DFT results

* CsTlCu2Br2Cl2 [C2]: HSE06 hybrid DFT (remark: doubtful: it relaxed to a cell whose proportions differ from the given one's by over 8%) average volume per atom 35.6 Å³ per atom
* trigonal ordered Ga$_{0.25}$In$_{0.75}$As [P-3m1]: SevenNet-l3i5 (machine-learned potential) average volume per atom 23.3 Å³ per atom
* rhombohedral Ga$_{2}$ZnGeO$_{6}$ [R3]: r2SCAN meta-GGA average volume per atom 9.7 Å³ per atom
* cubic ZnTiIrGa [F-43m]: DFT (PBEsol) average volume per atom 14.1 Å³ per atom
* monoclinic CuScW$_{2}$O$_{8}$ [C2/c]: r2SCAN meta-GGA average volume per atom 11.4 Å³ per atom
* trigonal LiRuF$_{6}$ [P312]: HSE06 hybrid DFT average volume per atom 12.4 Å³ per atom
* orthorhombic Ga$_{4}$AlAs$_{2}$Bi$_{3}$ [Imm2]: PET-OMat-S (machine-learned potential) average volume per atom 29.4 Å³ per atom
* MnFe2Ni [R-3m]: HISS average volume per atom 13.7 Å³ per atom
* CsCl-type CoFe, (111) in-plane biaxial strain of -1%: EAM (force field) average volume per atom 11.2 Å³ per atom; vs measured: unstrained CoFe (Pm-3m): volume 11.66 Å³/atom (diffraction)
* orthorhombic Mg$_{3}$STe$_{2}$ [Imm2]: r2SCAN+rVV10 average volume per atom 29.3 Å³ per atom
* orthorhombic Ga$_{2}$BP$_{3}$ [Cmc2$_{1}$], -0.75% uniaxial strain parallel to [010]: DFT (PBEsol) average volume per atom 16.7 Å³ per atom
* rhombohedral Sr$_{2}$P [R-3m]: rVV10 average volume per atom 41.6 Å³ per atom
* tetragonal ordered Sn$_{0.1}$Ge$_{0.3}$Si$_{0.6}$ [I-4m2], -2% uniaxial strain parallel to [110]: PET-MAD-S 1.6 (machine-learned potential) average volume per atom 22.0 Å³ per atom
* LaRuIrP2 [I-4m2]: HSE06 hybrid DFT average volume per atom 17.7 Å³ per atom
* YSc2InN4 [Cmmm]: HSE06 hybrid DFT average volume per atom 12.5 Å³ per atom
* orthorhombic La$_{2}$CuNi$_{2}$ [Immm]: r2SCAN meta-GGA average volume per atom 19.6 Å³ per atom
* triclinic Ba$_{2}$HfZrSi$_{2}$O$_{10}$ [P-1]: OFR2 average volume per atom 13.5 Å³ per atom
* tetragonal GeH$_{2}$ [P4$_{3}$2$_{1}$2]: r2SCAN+rVV10 average volume per atom 12.4 Å³ per atom
* trigonal SrGa$_{2}$Si$_{2}$ [P-3m1]: HSEsol+SOC average volume per atom 21.9 Å³ per atom
* rhombohedral MnCo$_{2}$Al$_{4}$ [R-3m]: MACE-MPA-0 (machine-learned potential) (remark: not the ground state) average volume per atom 13.4 Å³ per atom
* GaAl2N3 [Imm2]: r2SCAN+D3(BJ)-ATM average volume per atom 10.7 Å³ per atom
* wurtzite SiC: r2SCAN meta-GGA average volume per atom 10.3 Å³ per atom; vs measured: volume 10.34 Å³/atom (diffraction)
* trigonal ordered SnS$_{1.5}$Te$_{0.5}$ [P-3m1]: MACE-MPA-0+D3(BJ) (machine-learned potential) average volume per atom 24.3 Å³ per atom
* tetragonal TiMo$_{2}$CN$_{2}$ [I4mm]: TM average volume per atom 10.2 Å³ per atom
* monoclinic PbCl$_{4}$ [C2/c], pressure: 4.5 GPa: MACE-MPA-0+D3(BJ) (machine-learned potential) average volume per atom 24.7 Å³ per atom; vs measured: PbCl4 (C2/c) at ambient pressure: volume 30.40 Å³/atom (150 K, diffraction)
* orthorhombic Pd$_{6}$In$_{3}$Hf$_{2}$Ga [Cmmm]: DFT (PBEsol) average volume per atom 17.0 Å³ per atom
* monoclinic ordered Sc$_{0.5}$In$_{0.5}$N [C2/m], +1.2% uniaxial strain parallel to [001]: r2SCAN meta-GGA average volume per atom 12.2 Å³ per atom
* CuHg2GaTe4 [I-42m]: r2SCAN meta-GGA average volume per atom 31.2 Å³ per atom
* tetragonal ordered RbCl$_{0.5}$Br$_{0.5}$ [P4/mmm]: HSE06 hybrid DFT average volume per atom 39.8 Å³ per atom
* monoclinic SnBr$_{2}$I$_{2}$ [C2/c], pressure: 3 GPa: PBEsol+D3(BJ) average volume per atom 30.7 Å³ per atom
* monoclinic MgPbZnSnTe$_{4}$ [P2/m]: SG4 average volume per atom 27.8 Å³ per atom
* hexagonal Fr$_{6}$O$_{2}$IBr [P-6m2]: AM05 average volume per atom 43.1 Å³ per atom